DFT results

Crystal & Space group & System & Method & Remark & Result & experiment \\
\hline
Ir3Te5Se & Cm & -1.6% biaxial strain in the (010) plane & LAK & - & volume 24.0 Å³ per atom & - \\
ordered SnS0.5Se1.5 & C2 & - & LAK & - & electron effective mass 0.26 electron masses & - \\
Sn2Si3C4Ge & R3m & - & PBEsol & - & calculated band gap 0.00 eV & - \\
theta-TaN & P-6m2 & +2.4% uniaxial strain along [1-100] & PBEsol & - & lattice constant a 2.975 Å; lattice constant c 2.864 Å; density 14.98 g/cm³; mean distance to the nearest neighbour 2.218 Å; shortest distance from Ta to its first shell of neighbours 2.218 Å; longest distance from Ta to its first shell of neighbours 2.243 Å & unstrained TaN (B_h, P-6m2): a = 2.936, c = 2.885 Å; unstrained TaN (phase not stated): density 14.4 g/cm³ \\
Al4P2AsSb & Pmm2 & -2% uniaxial strain along [010] & LDA & - & energy relative to the unstrained cell 3.202 meV/atom; uniaxial stress, positive in tension -2.292 GPa & - \\
SnPdRhCo & F-43m & at 15 GPa & PBEsol & - & lattice constant a 6.038 Å; density 11.68 g/cm³; mean distance to the nearest neighbour 2.614 Å; mean distance from the Co site to its 8 nearest neighbours 2.614 Å & - \\
Mg4OsN4 & P-43m & - & PBE & doubtful: it includes the strain energy of another functional's geometry & formation energy 0.30 eV per atom & - \\
MgN2O6 & Pa-3 & - & PBEsol & - & density 2.279 g/cm³; mean distance to the nearest neighbour 1.346 Å; lattice constant a 7.561 Å; mean distance from the Mg site to its 6 nearest neighbours 2.096 Å & density 2.3 g/cm³ (cubic, 298 K), a = 7.477 Å (cubic) \\
Ga2CS & P3m1 & +3.6% biaxial strain in the (10-10) plane & PBEsol & doubtful & mean distance to the nearest neighbour 2.101 Å; shortest distance from Ga to its first shell of neighbours 1.999 Å; longest distance from Ga to its first shell of neighbours 2.081 Å; strain normal to the (10-10) plane -1.545 % & - \\
hexagonal diamond elemental silicon & - & +4.5% biaxial strain in the (0001) plane, other dimensions held & SCC-DFTB (tight binding) & - & lowest optical phonon at the zone centre (negative if imaginary) 130.7 cm⁻¹ & - \\
ordered SnS1.25Se0.75 & Cm & Cm order with 54% unlike pairs & PBE+D3(BJ) & - & calculated band gap 0.82 eV & SnS1.25Se0.75 (alloy, P-3m1): optical gap 1.71 eV (300 K, piezoreflectance) \\
Cu9CeMg2 & P63/mmc & - & r²SCAN+D3(BJ) & doubtful & density of states within about 0.4 eV of the Fermi level 0.796 states/eV per atom & - \\
germanium-I & - & - & PBEsol & - & Vickers hardness (empirical estimate) 7.231 GPa; longitudinal speed of sound in a polycrystal 4.989 km/s; transverse speed of sound in a polycrystal 3.009 km/s; elastic Debye temperature 349.3 K & Knoop hardness 780 kgf/mm², or 7.65 GPa (diamond, 300 K), longitudinal speed of sound 5.41 km/s, transverse speed of sound 3.2 km/s (cubic), Debye temperature 373 K (calorimetric) \\
SnPb2SeTe2 & P-3m1 & +2.4% uniaxial strain along [11-20], other dimensions held & SevenNet-0 (machine-learned potential) & - & energy relative to the unstrained cell 3.959 meV/atom; uniaxial stress, positive in tension 1.569 GPa & - \\
trigonal antimony(III) iodide & - & - & PBE+D3(BJ) & - & volume 40.3 Å³ per atom & volume 42.20 Å³/atom (diffraction) \\
SnK2GeI6 & Pm & - & PBEsol & - & volume 41.1 Å³ per atom & - \\
GaIn2Sc5N8 & Cm & -0.75% uniaxial strain along [100] & LAK & - & electron effective mass 0.48 electron masses & - \\
HfSnSi2O8 & I-4m2 & -1.5% biaxial strain in the (001) plane, other dimensions held & PBEsol & - & mean distance to the nearest neighbour 1.699 Å; shortest distance from Hf to its first shell of neighbours 2.057 Å; longest distance from Hf to its first shell of neighbours 2.241 Å & - \\
tantalum disulphide (TaS2) & - & free-standing 2D crystal & WC & - & work function 5.96 eV & - \\
PdPtSi4 & R-3m & on the lattice of PtPdNi4 & PBE & - & density of states within about 0.2 eV of the Fermi level 0.370 states/eV per atom & - \\
InB2N2P & P3m1 & - & PBE & - & volume 11.2 Å³ per atom & - \\
CdCuO2 & P-4m2 & - & LDA & - & bulk modulus 152 GPa & - \\
NbMo3S8 & Pmm2 & -1.2% biaxial strain in the (010) plane & GFN1-xTB (tight binding) & doubtful: it relaxed to a cell whose proportions differ from the given one's by over 8% & density of states within about 0.4 eV of the Fermi level 0.304 states/eV per atom; energy relative to the unstrained cell 2.519 meV/atom; mean in-plane stress, positive in tension -2.196 GPa & - \\
Co7Hf4Ge6 & Im-3m & -3% biaxial strain in the (001) plane & PET-MAD-S 1.6 (machine-learned potential) & - & energy relative to the unstrained cell 27.64 meV/atom; mean in-plane stress, positive in tension -11.17 GPa & - \\